{"formula": "tetragonal Ag2GaAlS4", "sg": "No. 82", "xc": "r²SCAN", "lattice contribution to the thermal conductivity along a at 300 K (Boltzmann transport, r2SCAN functional) [W/mK]": 1.04, "component of the lattice thermal conductivity tensor along b at 300 K (DFT-r2SCAN, BTE) [W/mK]": 1.04, "c-axis phonon thermal conductivity κ_ph at T = 300 K (Boltzmann transport equation, r²SCAN meta-GGA) [W/mK]": 0.83, "Λ at κ_cum/κ_L = 0.5 (r2SCAN phonon BTE, 300 K) [nm]": 14.4, "isotropic average of the lattice thermal conductivity tensor at 300 K without isotopic disorder (phonon Boltzmann equation, r2SCAN meta-GGA) [W/mK]": 0.97, "4-phonon to total scattering rate ratio for heat-carrying modes (phonon BTE, r2SCAN, 300 K) [%]": 32.0}
{"formula": "tetragonal Ca3SnTe4", "sg": "No. 123", "xc": "r²SCAN", "lattice contribution to the thermal conductivity along a at 300 K (Boltzmann transport, r2SCAN functional) [W/mK]": 2.65, "component of the lattice thermal conductivity tensor along b at 300 K (DFT-r2SCAN, BTE) [W/mK]": 2.65, "c-axis phonon thermal conductivity κ_ph at T = 300 K (Boltzmann transport equation, r²SCAN meta-GGA) [W/mK]": 1.29, "Λ at κ_cum/κ_L = 0.5 (r2SCAN phonon BTE, 300 K) [nm]": 8.2, "isotropic average of the lattice thermal conductivity tensor at 300 K without isotopic disorder (phonon Boltzmann equation, r2SCAN meta-GGA) [W/mK]": 2.23, "4-phonon to total scattering rate ratio for heat-carrying modes (phonon BTE, r2SCAN, 300 K) [%]": 27.6}
{"formula": "YCuTe2", "sg": "P2/m", "xc": "r2SCAN+rVV10", "lattice contribution to the thermal conductivity along a at 300 K (Boltzmann transport, r2SCAN functional) [W/mK]": 1.43, "component of the lattice thermal conductivity tensor along b at 300 K (DFT-r2SCAN, BTE) [W/mK]": 2.86, "c-axis phonon thermal conductivity κ_ph at T = 300 K (Boltzmann transport equation, r²SCAN meta-GGA) [W/mK]": 2.00, "Λ at κ_cum/κ_L = 0.5 (r2SCAN phonon BTE, 300 K) [nm]": 37.2, "isotropic average of the lattice thermal conductivity tensor at 300 K without isotopic disorder (phonon Boltzmann equation, r2SCAN meta-GGA) [W/mK]": 2.11, "4-phonon to total scattering rate ratio for heat-carrying modes (phonon BTE, r2SCAN, 300 K) [%]": 21.5}
{"formula": "Mg3ZnTe4", "sg": "P-43m", "xc": "r²SCAN", "lattice contribution to the thermal conductivity along a at 300 K (Boltzmann transport, r2SCAN functional) [W/mK]": 11.65, "component of the lattice thermal conductivity tensor along b at 300 K (DFT-r2SCAN, BTE) [W/mK]": 11.65, "c-axis phonon thermal conductivity κ_ph at T = 300 K (Boltzmann transport equation, r²SCAN meta-GGA) [W/mK]": 11.65, "Λ at κ_cum/κ_L = 0.5 (r2SCAN phonon BTE, 300 K) [nm]": 194.6, "isotropic average of the lattice thermal conductivity tensor at 300 K without isotopic disorder (phonon Boltzmann equation, r2SCAN meta-GGA) [W/mK]": 12.14, "4-phonon to total scattering rate ratio for heat-carrying modes (phonon BTE, r2SCAN, 300 K) [%]": 17.5}
{"formula": "rhombohedral La3RhO6", "sg": "No. 148", "xc": "r²SCAN", "lattice contribution to the thermal conductivity along a at 300 K (Boltzmann transport, r2SCAN functional) [W/mK]": 6.18, "component of the lattice thermal conductivity tensor along b at 300 K (DFT-r2SCAN, BTE) [W/mK]": 6.18, "c-axis phonon thermal conductivity κ_ph at T = 300 K (Boltzmann transport equation, r²SCAN meta-GGA) [W/mK]": 4.22, "Λ at κ_cum/κ_L = 0.5 (r2SCAN phonon BTE, 300 K) [nm]": 73.8, "isotropic average of the lattice thermal conductivity tensor at 300 K without isotopic disorder (phonon Boltzmann equation, r2SCAN meta-GGA) [W/mK]": 5.53, "4-phonon to total scattering rate ratio for heat-carrying modes (phonon BTE, r2SCAN, 300 K) [%]": 4.5}
{"formula": "MgGa2Te4", "sg": "I-4", "xc": "r2SCAN+rVV10", "lattice contribution to the thermal conductivity along a at 300 K (Boltzmann transport, r2SCAN functional) [W/mK]": 3.66, "component of the lattice thermal conductivity tensor along b at 300 K (DFT-r2SCAN, BTE) [W/mK]": 3.66, "c-axis phonon thermal conductivity κ_ph at T = 300 K (Boltzmann transport equation, r²SCAN meta-GGA) [W/mK]": 5.02, "Λ at κ_cum/κ_L = 0.5 (r2SCAN phonon BTE, 300 K) [nm]": 77.4, "isotropic average of the lattice thermal conductivity tensor at 300 K without isotopic disorder (phonon Boltzmann equation, r2SCAN meta-GGA) [W/mK]": 4.20, "4-phonon to total scattering rate ratio for heat-carrying modes (phonon BTE, r2SCAN, 300 K) [%]": 8.7}
{"formula": "ZnTe", "sg": "F-43m", "xc": "r2SCAN+rVV10", "lattice contribution to the thermal conductivity along a at 300 K (Boltzmann transport, r2SCAN functional) [W/mK]": 20.58, "component of the lattice thermal conductivity tensor along b at 300 K (DFT-r2SCAN, BTE) [W/mK]": 20.58, "c-axis phonon thermal conductivity κ_ph at T = 300 K (Boltzmann transport equation, r²SCAN meta-GGA) [W/mK]": 20.58, "Λ at κ_cum/κ_L = 0.5 (r2SCAN phonon BTE, 300 K) [nm]": 446.8, "isotropic average of the lattice thermal conductivity tensor at 300 K without isotopic disorder (phonon Boltzmann equation, r2SCAN meta-GGA) [W/mK]": 21.53, "4-phonon to total scattering rate ratio for heat-carrying modes (phonon BTE, r2SCAN, 300 K) [%]": 26.5, "expt.": "thermal conductivity 0.18 W/(cm K), or 18 W/(m K) (300 K, lattice part)"}
{"formula": "trigonal CaZn2P2", "sg": "No. 164", "xc": "r2SCAN+rVV10", "lattice contribution to the thermal conductivity along a at 300 K (Boltzmann transport, r2SCAN functional) [W/mK]": 7.99, "component of the lattice thermal conductivity tensor along b at 300 K (DFT-r2SCAN, BTE) [W/mK]": 7.99, "c-axis phonon thermal conductivity κ_ph at T = 300 K (Boltzmann transport equation, r²SCAN meta-GGA) [W/mK]": 5.30, "Λ at κ_cum/κ_L = 0.5 (r2SCAN phonon BTE, 300 K) [nm]": 53.9, "isotropic average of the lattice thermal conductivity tensor at 300 K without isotopic disorder (phonon Boltzmann equation, r2SCAN meta-GGA) [W/mK]": 7.34, "4-phonon to total scattering rate ratio for heat-carrying modes (phonon BTE, r2SCAN, 300 K) [%]": 7.0, "expt.": "thermal conductivity 3.3 W/(m K) (295 K, experimental lattice thermal conductivity)"}
{"formula": "rhombohedral HgZnSeS", "sg": "No. 160", "xc": "r²SCAN", "lattice contribution to the thermal conductivity along a at 300 K (Boltzmann transport, r2SCAN functional) [W/mK]": 2.34, "component of the lattice thermal conductivity tensor along b at 300 K (DFT-r2SCAN, BTE) [W/mK]": 2.34, "c-axis phonon thermal conductivity κ_ph at T = 300 K (Boltzmann transport equation, r²SCAN meta-GGA) [W/mK]": 1.23, "Λ at κ_cum/κ_L = 0.5 (r2SCAN phonon BTE, 300 K) [nm]": 14.4, "isotropic average of the lattice thermal conductivity tensor at 300 K without isotopic disorder (phonon Boltzmann equation, r2SCAN meta-GGA) [W/mK]": 2.00, "4-phonon to total scattering rate ratio for heat-carrying modes (phonon BTE, r2SCAN, 300 K) [%]": 35.0}
{"formula": "trigonal MgZnTeS", "sg": "No. 156", "xc": "r2SCAN+rVV10", "lattice contribution to the thermal conductivity along a at 300 K (Boltzmann transport, r2SCAN functional) [W/mK]": 17.62, "component of the lattice thermal conductivity tensor along b at 300 K (DFT-r2SCAN, BTE) [W/mK]": 17.62, "c-axis phonon thermal conductivity κ_ph at T = 300 K (Boltzmann transport equation, r²SCAN meta-GGA) [W/mK]": 10.01, "Λ at κ_cum/κ_L = 0.5 (r2SCAN phonon BTE, 300 K) [nm]": 99.2, "isotropic average of the lattice thermal conductivity tensor at 300 K without isotopic disorder (phonon Boltzmann equation, r2SCAN meta-GGA) [W/mK]": 15.85, "4-phonon to total scattering rate ratio for heat-carrying modes (phonon BTE, r2SCAN, 300 K) [%]": 16.7}
{"formula": "hexagonal BaSn3O4", "sg": "No. 190", "xc": "r²SCAN", "lattice contribution to the thermal conductivity along a at 300 K (Boltzmann transport, r2SCAN functional) [W/mK]": 1.84, "component of the lattice thermal conductivity tensor along b at 300 K (DFT-r2SCAN, BTE) [W/mK]": 1.84, "c-axis phonon thermal conductivity κ_ph at T = 300 K (Boltzmann transport equation, r²SCAN meta-GGA) [W/mK]": 6.92, "Λ at κ_cum/κ_L = 0.5 (r2SCAN phonon BTE, 300 K) [nm]": 40.8, "isotropic average of the lattice thermal conductivity tensor at 300 K without isotopic disorder (phonon Boltzmann equation, r2SCAN meta-GGA) [W/mK]": 3.58, "4-phonon to total scattering rate ratio for heat-carrying modes (phonon BTE, r2SCAN, 300 K) [%]": 6.6}
{"formula": "cubic ordered GaAs0.75P0.25", "sg": "No. 215", "xc": "r²SCAN", "lattice contribution to the thermal conductivity along a at 300 K (Boltzmann transport, r2SCAN functional) [W/mK]": 38.24, "component of the lattice thermal conductivity tensor along b at 300 K (DFT-r2SCAN, BTE) [W/mK]": 38.24, "c-axis phonon thermal conductivity κ_ph at T = 300 K (Boltzmann transport equation, r²SCAN meta-GGA) [W/mK]": 38.24, "Λ at κ_cum/κ_L = 0.5 (r2SCAN phonon BTE, 300 K) [nm]": 350.3, "isotropic average of the lattice thermal conductivity tensor at 300 K without isotopic disorder (phonon Boltzmann equation, r2SCAN meta-GGA) [W/mK]": 38.98, "4-phonon to total scattering rate ratio for heat-carrying modes (phonon BTE, r2SCAN, 300 K) [%]": 8.9}
{"formula": "monoclinic SrYScTe4", "sg": "No. 10", "xc": "r²SCAN", "lattice contribution to the thermal conductivity along a at 300 K (Boltzmann transport, r2SCAN functional) [W/mK]": 3.14, "component of the lattice thermal conductivity tensor along b at 300 K (DFT-r2SCAN, BTE) [W/mK]": 3.32, "c-axis phonon thermal conductivity κ_ph at T = 300 K (Boltzmann transport equation, r²SCAN meta-GGA) [W/mK]": 1.96, "Λ at κ_cum/κ_L = 0.5 (r2SCAN phonon BTE, 300 K) [nm]": 21.0, "isotropic average of the lattice thermal conductivity tensor at 300 K without isotopic disorder (phonon Boltzmann equation, r2SCAN meta-GGA) [W/mK]": 2.76, "4-phonon to total scattering rate ratio for heat-carrying modes (phonon BTE, r2SCAN, 300 K) [%]": 6.4}
{"formula": "tetragonal Hg2SnSiP4", "sg": "No. 82", "xc": "r²SCAN", "lattice contribution to the thermal conductivity along a at 300 K (Boltzmann transport, r2SCAN functional) [W/mK]": 1.95, "component of the lattice thermal conductivity tensor along b at 300 K (DFT-r2SCAN, BTE) [W/mK]": 1.95, "c-axis phonon thermal conductivity κ_ph at T = 300 K (Boltzmann transport equation, r²SCAN meta-GGA) [W/mK]": 1.72, "Λ at κ_cum/κ_L = 0.5 (r2SCAN phonon BTE, 300 K) [nm]": 78.8, "isotropic average of the lattice thermal conductivity tensor at 300 K without isotopic disorder (phonon Boltzmann equation, r2SCAN meta-GGA) [W/mK]": 1.90, "4-phonon to total scattering rate ratio for heat-carrying modes (phonon BTE, r2SCAN, 300 K) [%]": 27.8}
{"formula": "trigonal Mg4Sb2O9", "sg": "No. 165", "xc": "r²SCAN", "lattice contribution to the thermal conductivity along a at 300 K (Boltzmann transport, r2SCAN functional) [W/mK]": 10.78, "component of the lattice thermal conductivity tensor along b at 300 K (DFT-r2SCAN, BTE) [W/mK]": 10.78, "c-axis phonon thermal conductivity κ_ph at T = 300 K (Boltzmann transport equation, r²SCAN meta-GGA) [W/mK]": 11.30, "Λ at κ_cum/κ_L = 0.5 (r2SCAN phonon BTE, 300 K) [nm]": 73.0, "isotropic average of the lattice thermal conductivity tensor at 300 K without isotopic disorder (phonon Boltzmann equation, r2SCAN meta-GGA) [W/mK]": 11.10, "4-phonon to total scattering rate ratio for heat-carrying modes (phonon BTE, r2SCAN, 300 K) [%]": 2.5}
{"formula": "trigonal PbS2", "sg": "No. 164", "xc": "r2SCAN+rVV10", "lattice contribution to the thermal conductivity along a at 300 K (Boltzmann transport, r2SCAN functional) [W/mK]": 5.51, "component of the lattice thermal conductivity tensor along b at 300 K (DFT-r2SCAN, BTE) [W/mK]": 5.51, "c-axis phonon thermal conductivity κ_ph at T = 300 K (Boltzmann transport equation, r²SCAN meta-GGA) [W/mK]": 1.26, "Λ at κ_cum/κ_L = 0.5 (r2SCAN phonon BTE, 300 K) [nm]": 22.8, "isotropic average of the lattice thermal conductivity tensor at 300 K without isotopic disorder (phonon Boltzmann equation, r2SCAN meta-GGA) [W/mK]": 4.10, "4-phonon to total scattering rate ratio for heat-carrying modes (phonon BTE, r2SCAN, 300 K) [%]": 6.9}
{"formula": "β-PbO", "sg": "No. 57", "xc": "r2SCAN+rVV10", "lattice contribution to the thermal conductivity along a at 300 K (Boltzmann transport, r2SCAN functional) [W/mK]": 1.38, "component of the lattice thermal conductivity tensor along b at 300 K (DFT-r2SCAN, BTE) [W/mK]": 3.46, "c-axis phonon thermal conductivity κ_ph at T = 300 K (Boltzmann transport equation, r²SCAN meta-GGA) [W/mK]": 7.22, "Λ at κ_cum/κ_L = 0.5 (r2SCAN phonon BTE, 300 K) [nm]": 21.5, "isotropic average of the lattice thermal conductivity tensor at 300 K without isotopic disorder (phonon Boltzmann equation, r2SCAN meta-GGA) [W/mK]": 4.03, "4-phonon to total scattering rate ratio for heat-carrying modes (phonon BTE, r2SCAN, 300 K) [%]": 11.4, "expt.": "PbO (phase not stated): thermal conductivity 2.77 W/(m K) (ceramic, 311 K, bulk density 7.98 g/cm3, not fully dense), thermal conductivity 2.77 W/(m K) (ceramic, 311 K, not fully dense, bulk density 7.98 g/cm3, high vacuum apparatus)"}
{"formula": "orthorhombic FeB2", "sg": "No. 62", "xc": "r²SCAN", "lattice contribution to the thermal conductivity along a at 300 K (Boltzmann transport, r2SCAN functional) [W/mK]": 50.54, "component of the lattice thermal conductivity tensor along b at 300 K (DFT-r2SCAN, BTE) [W/mK]": 56.94, "c-axis phonon thermal conductivity κ_ph at T = 300 K (Boltzmann transport equation, r²SCAN meta-GGA) [W/mK]": 51.65, "Λ at κ_cum/κ_L = 0.5 (r2SCAN phonon BTE, 300 K) [nm]": 79.5, "isotropic average of the lattice thermal conductivity tensor at 300 K without isotopic disorder (phonon Boltzmann equation, r2SCAN meta-GGA) [W/mK]": 55.82, "4-phonon to total scattering rate ratio for heat-carrying modes (phonon BTE, r2SCAN, 300 K) [%]": 2.0}
{"formula": "orthorhombic perovskite CaHfO3", "xc": "r²SCAN", "lattice contribution to the thermal conductivity along a at 300 K (Boltzmann transport, r2SCAN functional) [W/mK]": 4.48, "component of the lattice thermal conductivity tensor along b at 300 K (DFT-r2SCAN, BTE) [W/mK]": 5.06, "c-axis phonon thermal conductivity κ_ph at T = 300 K (Boltzmann transport equation, r²SCAN meta-GGA) [W/mK]": 5.26, "Λ at κ_cum/κ_L = 0.5 (r2SCAN phonon BTE, 300 K) [nm]": 30.3, "isotropic average of the lattice thermal conductivity tensor at 300 K without isotopic disorder (phonon Boltzmann equation, r2SCAN meta-GGA) [W/mK]": 4.96, "4-phonon to total scattering rate ratio for heat-carrying modes (phonon BTE, r2SCAN, 300 K) [%]": 10.0}
{"formula": "La2IrO6", "sg": "P21/c", "xc": "r²SCAN", "remark": "without scattering by spins", "lattice contribution to the thermal conductivity along a at 300 K (Boltzmann transport, r2SCAN functional) [W/mK]": 2.78, "component of the lattice thermal conductivity tensor along b at 300 K (DFT-r2SCAN, BTE) [W/mK]": 3.58, "c-axis phonon thermal conductivity κ_ph at T = 300 K (Boltzmann transport equation, r²SCAN meta-GGA) [W/mK]": 2.86, "isotropic average of the lattice thermal conductivity tensor at 300 K without isotopic disorder (phonon Boltzmann equation, r2SCAN meta-GGA) [W/mK]": 3.07, "largest principal value of the r2SCAN BTE lattice thermal conductivity tensor at 300 K [W/mK]": 3.58}
{"formula": "monoclinic LuMoO4", "sg": "No. 15", "xc": "r²SCAN", "remark": "without scattering by spins", "lattice contribution to the thermal conductivity along a at 300 K (Boltzmann transport, r2SCAN functional) [W/mK]": 5.67, "component of the lattice thermal conductivity tensor along b at 300 K (DFT-r2SCAN, BTE) [W/mK]": 4.84, "c-axis phonon thermal conductivity κ_ph at T = 300 K (Boltzmann transport equation, r²SCAN meta-GGA) [W/mK]": 5.74, "isotropic average of the lattice thermal conductivity tensor at 300 K without isotopic disorder (phonon Boltzmann equation, r2SCAN meta-GGA) [W/mK]": 5.53, "largest principal value of the r2SCAN BTE lattice thermal conductivity tensor at 300 K [W/mK]": 6.05}
{"formula": "monoclinic Al2Ge2O7", "sg": "No. 15", "xc": "r²SCAN", "lattice contribution to the thermal conductivity along a at 300 K (Boltzmann transport, r2SCAN functional) [W/mK]": 12.19, "component of the lattice thermal conductivity tensor along b at 300 K (DFT-r2SCAN, BTE) [W/mK]": 12.12, "c-axis phonon thermal conductivity κ_ph at T = 300 K (Boltzmann transport equation, r²SCAN meta-GGA) [W/mK]": 12.09, "Λ at κ_cum/κ_L = 0.5 (r2SCAN phonon BTE, 300 K) [nm]": 117.1, "isotropic average of the lattice thermal conductivity tensor at 300 K without isotopic disorder (phonon Boltzmann equation, r2SCAN meta-GGA) [W/mK]": 12.33, "4-phonon to total scattering rate ratio for heat-carrying modes (phonon BTE, r2SCAN, 300 K) [%]": 9.5}
{"formula": "monoclinic AgCd2GaSe4", "sg": "No. 8", "xc": "r2SCAN+rVV10", "lattice contribution to the thermal conductivity along a at 300 K (Boltzmann transport, r2SCAN functional) [W/mK]": 0.67, "component of the lattice thermal conductivity tensor along b at 300 K (DFT-r2SCAN, BTE) [W/mK]": 1.03, "c-axis phonon thermal conductivity κ_ph at T = 300 K (Boltzmann transport equation, r²SCAN meta-GGA) [W/mK]": 0.74, "Λ at κ_cum/κ_L = 0.5 (r2SCAN phonon BTE, 300 K) [nm]": 5.7, "isotropic average of the lattice thermal conductivity tensor at 300 K without isotopic disorder (phonon Boltzmann equation, r2SCAN meta-GGA) [W/mK]": 0.83, "4-phonon to total scattering rate ratio for heat-carrying modes (phonon BTE, r2SCAN, 300 K) [%]": 34.0}
{"formula": "cubic BiRhTe", "sg": "No. 198", "xc": "r²SCAN", "lattice contribution to the thermal conductivity along a at 300 K (Boltzmann transport, r2SCAN functional) [W/mK]": 9.60, "component of the lattice thermal conductivity tensor along b at 300 K (DFT-r2SCAN, BTE) [W/mK]": 9.60, "c-axis phonon thermal conductivity κ_ph at T = 300 K (Boltzmann transport equation, r²SCAN meta-GGA) [W/mK]": 9.60, "Λ at κ_cum/κ_L = 0.5 (r2SCAN phonon BTE, 300 K) [nm]": 117.3, "isotropic average of the lattice thermal conductivity tensor at 300 K without isotopic disorder (phonon Boltzmann equation, r2SCAN meta-GGA) [W/mK]": 9.73, "4-phonon to total scattering rate ratio for heat-carrying modes (phonon BTE, r2SCAN, 300 K) [%]": 3.4}
{"formula": "In6Ti2O13", "sg": "R-3", "xc": "r²SCAN", "lattice contribution to the thermal conductivity along a at 300 K (Boltzmann transport, r2SCAN functional) [W/mK]": 4.74, "component of the lattice thermal conductivity tensor along b at 300 K (DFT-r2SCAN, BTE) [W/mK]": 4.74, "c-axis phonon thermal conductivity κ_ph at T = 300 K (Boltzmann transport equation, r²SCAN meta-GGA) [W/mK]": 4.66, "Λ at κ_cum/κ_L = 0.5 (r2SCAN phonon BTE, 300 K) [nm]": 48.8, "isotropic average of the lattice thermal conductivity tensor at 300 K without isotopic disorder (phonon Boltzmann equation, r2SCAN meta-GGA) [W/mK]": 4.71, "4-phonon to total scattering rate ratio for heat-carrying modes (phonon BTE, r2SCAN, 300 K) [%]": 5.4}
{"formula": "LiTl5O8", "sg": "F-43m", "xc": "r²SCAN", "remark": "without scattering by electrons", "lattice contribution to the thermal conductivity along a at 300 K (Boltzmann transport, r2SCAN functional) [W/mK]": 3.12, "component of the lattice thermal conductivity tensor along b at 300 K (DFT-r2SCAN, BTE) [W/mK]": 3.12, "c-axis phonon thermal conductivity κ_ph at T = 300 K (Boltzmann transport equation, r²SCAN meta-GGA) [W/mK]": 3.12, "isotropic average of the lattice thermal conductivity tensor at 300 K without isotopic disorder (phonon Boltzmann equation, r2SCAN meta-GGA) [W/mK]": 3.12, "largest principal value of the r2SCAN BTE lattice thermal conductivity tensor at 300 K [W/mK]": 3.12}
{"formula": "monoclinic Ga4SnSe7", "sg": "No. 7", "xc": "r2SCAN+rVV10", "lattice contribution to the thermal conductivity along a at 300 K (Boltzmann transport, r2SCAN functional) [W/mK]": 0.89, "component of the lattice thermal conductivity tensor along b at 300 K (DFT-r2SCAN, BTE) [W/mK]": 0.47, "c-axis phonon thermal conductivity κ_ph at T = 300 K (Boltzmann transport equation, r²SCAN meta-GGA) [W/mK]": 0.68, "Λ at κ_cum/κ_L = 0.5 (r2SCAN phonon BTE, 300 K) [nm]": 27.3, "isotropic average of the lattice thermal conductivity tensor at 300 K without isotopic disorder (phonon Boltzmann equation, r2SCAN meta-GGA) [W/mK]": 0.67, "4-phonon to total scattering rate ratio for heat-carrying modes (phonon BTE, r2SCAN, 300 K) [%]": 20.4}
{"formula": "hexagonal Mg8ZnN6", "sg": "No. 193", "xc": "r²SCAN", "lattice contribution to the thermal conductivity along a at 300 K (Boltzmann transport, r2SCAN functional) [W/mK]": 5.95, "component of the lattice thermal conductivity tensor along b at 300 K (DFT-r2SCAN, BTE) [W/mK]": 5.95, "c-axis phonon thermal conductivity κ_ph at T = 300 K (Boltzmann transport equation, r²SCAN meta-GGA) [W/mK]": 8.43, "Λ at κ_cum/κ_L = 0.5 (r2SCAN phonon BTE, 300 K) [nm]": 42.7, "isotropic average of the lattice thermal conductivity tensor at 300 K without isotopic disorder (phonon Boltzmann equation, r2SCAN meta-GGA) [W/mK]": 6.94, "4-phonon to total scattering rate ratio for heat-carrying modes (phonon BTE, r2SCAN, 300 K) [%]": 3.7}
{"formula": "tetragonal ZrO2", "xc": "r²SCAN", "lattice contribution to the thermal conductivity along a at 300 K (Boltzmann transport, r2SCAN functional) [W/mK]": 5.49, "component of the lattice thermal conductivity tensor along b at 300 K (DFT-r2SCAN, BTE) [W/mK]": 5.49, "c-axis phonon thermal conductivity κ_ph at T = 300 K (Boltzmann transport equation, r²SCAN meta-GGA) [W/mK]": 3.93, "Λ at κ_cum/κ_L = 0.5 (r2SCAN phonon BTE, 300 K) [nm]": 2.6, "isotropic average of the lattice thermal conductivity tensor at 300 K without isotopic disorder (phonon Boltzmann equation, r2SCAN meta-GGA) [W/mK]": 4.99, "4-phonon to total scattering rate ratio for heat-carrying modes (phonon BTE, r2SCAN, 300 K) [%]": 11.4, "expt.": "thermal conductivity 2.5 W/(m K) (tetragonal, ceramic, 293 K, Y2O3-stabilised (Y-TZP)), thermal conductivity 3 W/(m K) (tetragonal (Y-TZP), ceramic, yttria-stabilised)"}
{"formula": "ZrSe3", "sg": "P21/m", "xc": "r2SCAN+rVV10", "lattice contribution to the thermal conductivity along a at 300 K (Boltzmann transport, r2SCAN functional) [W/mK]": 4.59, "component of the lattice thermal conductivity tensor along b at 300 K (DFT-r2SCAN, BTE) [W/mK]": 7.98, "c-axis phonon thermal conductivity κ_ph at T = 300 K (Boltzmann transport equation, r²SCAN meta-GGA) [W/mK]": 0.99, "Λ at κ_cum/κ_L = 0.5 (r2SCAN phonon BTE, 300 K) [nm]": 33.5, "isotropic average of the lattice thermal conductivity tensor at 300 K without isotopic disorder (phonon Boltzmann equation, r2SCAN meta-GGA) [W/mK]": 4.58, "4-phonon to total scattering rate ratio for heat-carrying modes (phonon BTE, r2SCAN, 300 K) [%]": 12.2, "expt.": "thermal conductivity 5.4 W/(m K) (polycrystal, 82% dense, 300 K, PPMS)"}
{"formula": "TlPt2Se3", "sg": "P-3m1", "xc": "r²SCAN", "lattice contribution to the thermal conductivity along a at 300 K (Boltzmann transport, r2SCAN functional) [W/mK]": 3.94, "component of the lattice thermal conductivity tensor along b at 300 K (DFT-r2SCAN, BTE) [W/mK]": 3.94, "c-axis phonon thermal conductivity κ_ph at T = 300 K (Boltzmann transport equation, r²SCAN meta-GGA) [W/mK]": 0.41, "Λ at κ_cum/κ_L = 0.5 (r2SCAN phonon BTE, 300 K) [nm]": 34.3, "isotropic average of the lattice thermal conductivity tensor at 300 K without isotopic disorder (phonon Boltzmann equation, r2SCAN meta-GGA) [W/mK]": 2.87, "4-phonon to total scattering rate ratio for heat-carrying modes (phonon BTE, r2SCAN, 300 K) [%]": 12.0}
{"formula": "orthorhombic Li4Sc2O5", "sg": "No. 65", "xc": "r²SCAN", "lattice contribution to the thermal conductivity along a at 300 K (Boltzmann transport, r2SCAN functional) [W/mK]": 6.74, "component of the lattice thermal conductivity tensor along b at 300 K (DFT-r2SCAN, BTE) [W/mK]": 5.75, "c-axis phonon thermal conductivity κ_ph at T = 300 K (Boltzmann transport equation, r²SCAN meta-GGA) [W/mK]": 6.74, "Λ at κ_cum/κ_L = 0.5 (r2SCAN phonon BTE, 300 K) [nm]": 50.2, "isotropic average of the lattice thermal conductivity tensor at 300 K without isotopic disorder (phonon Boltzmann equation, r2SCAN meta-GGA) [W/mK]": 6.44, "4-phonon to total scattering rate ratio for heat-carrying modes (phonon BTE, r2SCAN, 300 K) [%]": 14.9}